First-principles data

Compound, Symmetry, Case, lab value, Method, Atomic volume [Å3/atom]
ZrNiCuAl, F-43m, -, -, PET-OMat-S (machine-learned potential), 14.7
tetragonal TaCdAg, P4/nmm, -, -, r2SCAN-L, 18.7
L10 FePt, P4/mmm, -, volume = 13.70 Å³/atom (diffraction), MACE-MPA-0 (machine-learned potential), 14.1
monoclinic Zr4Fe2Ni2Bi3Sb, C2, -, -, PBEsol, 19.2
rhombohedral Mo2Cr3Fe, R-3m, -3% axial strain in the [11-20] direction, -, PBEsol, 12.3
monoclinic HfTa3Pd2Si4, Cm, -, -, PBEsol, 15.2
monoclinic NiNb, P21/m, -, -, AM05, 13.8
LaCoO3, Imma, -, LaCoO3 (Pm-3m): volume = 11.15 Å³/atom (diffraction), BEEF-vdW, 11.5
tetragonal Au2Sn, I4/mcm, -, -, PBEsol, 20.9
orthorhombic Ba6Sr2MgCa3, Imm2, +1.5% axial strain in the [100] direction, -, PBEsol, 48.4
tetragonal CoGe2 (cobalt digermanide), I4/mcm, -, -, HSE06, 13.4
monoclinic In2Ti2O7, C2/m, (001)-plane biaxial strain: -1%, -, MACE-MPA-0 (machine-learned potential), 14.1
1T-VSe2, P-3m1, +1% uniaxial strain along [0001], -, rVV10, 20.9
rhombohedral MgCd2Hg2Te5, R3m, -, -, BEEF-vdW, 37.2
monoclinic Ba2Y2Ag2SeS5, Cm, -, -, PBEsol, 24.1
damiaoite (PtIn2), -, (111)-plane biaxial strain: -1.2%, unstrained PtIn2 (Fm-3m): volume = 21.37 Å³/atom (diffraction), r2SCAN-L, 22.1